First-principles data

- tetragonal GaAg2BO4 in I-4, no. 82: DFT-PBEsol K_0 153 GPa
- rhombohedral tantalum(IV) selenide (TaSe2) in R-3m, no. 166, +3.38% shear, axes [1-100] and [11-20]: HSE06+D3(BJ) average DOS within approximately ±0.2 eV of the Fermi level 0.419 states/eV per atom, average v_F 6.455 10⁵ m/s, strain-induced change in total energy 4.797 meV per atom, stress in shear 2.233 GPa
- monoclinic Ca2SrTe2Se in C2/m, no. 12: DFT-PBEsol (remark: doubtful: it relaxed to a cell whose proportions differ from the given one's by over 8%) electron effective mass m* 0.35 m0
- orthorhombic CdSrO2 in Pnma, no. 62: DFT-r2SCAN hole eff. mass (directional harmonic avg.) 1.464 m0
- hexagonal NiTaSi in P-62m, no. 189, same cell size and shape as ZrNiSi: DFT-r2SCAN average DOS within approximately ±0.2 eV of the Fermi level 0.803 states/eV per atom
- tetragonal CuBaGe3 in I4mm, no. 107: DFT-HSE06 atomic volume 21.3 Å³/atom
- tetragonal Ga2CoSe4 in I-42m, no. 121, (001)-plane biaxial strain: +1.5%: DFT-HSE06 calculated bandgap energy 2.22 eV
- orthorhombic CuAuSb2 in Amm2, no. 38: DFT-PBEsol atomic volume 22.6 Å³/atom
- orthorhombic MoW2Ta in Immm, no. 71, external pressure of 4 GPa: DFT-r2SCAN unit cell dimension a 3.173 Å, lattice parameter b 4.475 Å, lattice parameter c 9.033 Å, ρ 16.69 g cm⁻³, average nearest-neighbour interatomic distance 2.733 Å, minimum first-shell distance around Ta 2.743 Å
- trigonal NiLiCsF6 in P312, no. 149: DFT-PBEsol single-crystal elastic constant C33 52.94 GPa, single-crystal elastic constant C44 12.08 GPa, Poisson's ratio from the Hill-averaged bulk and shear moduli 0.305, longitudinal sound speed in the polycrystalline material 3.468 km s⁻¹, transverse acoustic velocity v_T in polycrystalline form 1.835 km s⁻¹, Debye temperature derived from elastic moduli 241.3 K
- rhombohedral YInSc2N4 in R-3m, no. 166: optB86b-vdW electron effective mass m* 0.40 m0
- tetragonal Zn2BeMnO4 in I-42m, no. 121, -1.6% axial strain in the [110] direction: DFT-r2SCAN lowest optical phonon frequency at Γ (imaginary shown as negative) 141.0 cm-1
- Rb3CO3F in P63/m: DFT-PBEsol heat of formation -2.00 eV/atom
- cubic CrYF6 in Fm-3m, no. 225: PET-OMat-S (machine-learned potential) K_0 85 GPa
- orthorhombic TlKSeS in Ima2, no. 46, +1.5% axial strain in the [010] direction: DFT-PBEsol strain-induced change in total energy 0.647 meV per atom, applied uniaxial stress (σ > 0 for tension) 0.499 GPa
- NbCoMo4 in Cmm2: DFT-HSE06 (remark: doubtful: a missing or small moment may come from starting with too little spin, or none) heat of formation 0.19 eV/atom
- Ti4WPd3 in P4/mmm: r2SCAN-L average DOS within approximately ±0.2 eV of the Fermi level 1.236 states/eV per atom
- tetragonal Pd2LaMgGe in I-4m2, no. 119: DFT-r2SCAN ρ 7.314 g cm⁻³, average nearest-neighbour interatomic distance 2.728 Å, unit cell dimension a 4.262 Å, lattice parameter c 11.22 Å, avg. NN distance at the Ge site (8 neighbors) 2.800 Å
- rhombohedral Zn4HgSe3Te2 in R3m, no. 160: DFT (LDA) (remark: doubtful: it includes the strain energy of another functional's geometry) heat of formation -0.43 eV/atom
- monoclinic TiZr2HfO8 in Pm, no. 6: DFT-PBEsol lowest optical phonon frequency at Γ (imaginary shown as negative) 18.33 cm-1, mean clamped-ion dielectric constant 3.412, orientationally averaged refractive index in the long-wavelength limit 1.847
- monoclinic Ir2ZrSSe5 in Cm, no. 8, external pressure of 3 GPa: rVV10 average DOS within approximately ±0.2 eV of the Fermi level 0.498 states/eV per atom
- orthorhombic Zn2MgO3 in Pmn21, no. 31: r2SCAN+D4 calculated minimum direct band gap 1.763 eV; vs experiment: Zn2MgO3 (alloy, P63mc): band gap 3.99 eV (film, optical transmission)
- tetragonal gold(III) phosphate (AuPO4) in I-4, no. 82, same cell size and shape as AuAsO4: DFT-PBEsol calculated minimum direct band gap 1.740 eV
- tetragonal ZnAu4Li3 in P4/mmm, no. 123: rSCAN (remark: doubtful: it includes the strain energy of another functional's geometry) heat of formation -0.46 eV/atom
- CaCdAl8O14 in C2, +1.5% uniaxial strain along [010]: PET-OMat-S (machine-learned potential) strain-induced change in total energy 1.442 meV per atom, applied uniaxial stress (σ > 0 for tension) 2.447 GPa
- Sc2GaN3 in P3m1, on the lattice of In2GaN3: r2SCAN+SOC calculated bandgap energy 2.49 eV
- beta-trilithium antimonide, (001)-plane biaxial strain: +3%: DFT-PBEsol strain-induced change in total energy 4.089 meV per atom, avg. in-plane stress (+ = tension) 1.274 GPa
- tetragonal bismuth oxyselenide (Bi2O2Se) in I4/mmm, no. 139, (100)-plane biaxial strain: +3%: DFT-HSE06 lowest optical phonon frequency at Γ (imaginary shown as negative) -58.49 cm-1
- cubic Co4RhNb in F-43m, no. 216: DFT-r2SCAN (remark: doubtful) Hill-averaged shear modulus G_H 84.74 GPa, Young's modulus (Voigt–Reuss–Hill average) 225.6 GPa, single-crystal elastic constant C11 328.2 GPa, single-crystal elastic constant C12 170.1 GPa, single-crystal elastic constant C44 88.72 GPa, Poisson's ratio from the Hill-averaged bulk and shear moduli 0.331
- NaFeO3 in R-3c, on the lattice of NaRuO3: DFT-PBEsol average nearest-neighbour interatomic distance 1.996 Å, avg. NN distance at the Fe site (6 neighbors) 1.908 Å
- tetragonal Co8SiGe in P4/m, no. 83: PET-OMat-S (machine-learned potential) heat of formation -0.13 eV/atom
- rhombohedral molybdenum sesquioxide (Mo2O3) in R-3c, no. 167: optB86b-vdW calculated bandgap energy 0.00 eV